Computed values

We ran r²SCAN on NiPt2Fe (P3m1) and found that its theoretical density is 15.37 g/cc, its mean nearest-neighbour distance is 2.558 angstrom, its lattice parameter a is 2.686 angstrom, its c-axis length is 8.728 angstrom and its mean bond length between the Fe site and its 12 nearest neighbours is 2.621 angstrom. In the lab, NiPt2Fe (ferronickelplatinum, P4/mmm) shows a density of 15.39 g/cm³ (calculated from X-ray cell).
When bismuth antimonide (F-43m) is calculated with LDA, the theoretical density is 6.457 g/cc, the mean nearest-neighbour distance is 3.023 angstrom, the lattice parameter a is 6.981 angstrom and the minimum distance from Bi to any other atom is 3.023 angstrom. In the lab, BiSb (R-3m) shows a density of 8.392 g/cm³ (284.15 K, specific gravity of Bi-Sb alloy).
We ran r²SCAN on cubic boron antimonide and found that its theoretical density is 6.091 g/cc, its mean nearest-neighbour distance is 2.273 angstrom, its lattice parameter a is 5.248 angstrom and its mean bond length between the Sb site and its 4 nearest neighbours is 2.273 angstrom.
When gold diantimonide (Fm-3m) is calculated with PBEsol (remark: doubtful), the theoretical density is 9.422 g/cc. Experiment gives AuSb2 (aurostibite, pyrite type, Pa-3) a density of 9.98 g/cm³ (synthetic material).
We ran PBEsol on lutetium(III) nitride (Fm-3m) and found that its theoretical density is 12.10 g/cc, its mean nearest-neighbour distance is 2.349 angstrom, its lattice parameter a is 4.698 angstrom and its mean bond length between the Lu site and its 6 nearest neighbours is 2.349 angstrom. Experiment gives LuN (Fm-3m) a density of 11.59 g/cm³ (cubic, theoretical) and a = 4.76 Å (powder).
We ran PBE+D3(BJ) on SnW3Se8 (Pmm2) and found that its theoretical density is 8.408 g/cc, its mean nearest-neighbour distance is 2.558 angstrom, its lattice parameter a is 3.346 angstrom, its lattice parameter b is 12.59 angstrom, its c-axis length is 6.101 angstrom and its mean bond length between the Sn site and its 6 nearest neighbours is 2.706 angstrom.
When HfLa2PbO6 (P21/c) is calculated with LDA, the theoretical density is 8.458 g/cc, the mean nearest-neighbour distance is 2.154 angstrom, the lattice parameter a is 5.754 angstrom, the lattice parameter b is 6.174 angstrom, the c-axis length is 10.08 angstrom and the lattice angle β of the conventional cell is 123.6 degrees.
We ran PBEsol on gold (I4/mmm) and found that its theoretical density is 18.75 g/cc, its mean nearest-neighbour distance is 2.849 angstrom, its lattice parameter a is 3.471 angstrom, its c-axis length is 2.895 angstrom and its mean bond length between the Au site and its 14 nearest neighbours is 3.034 angstrom. When Au (fcc, Fm-3m) is measured, the density is 19.32 g/cm³ (273 K).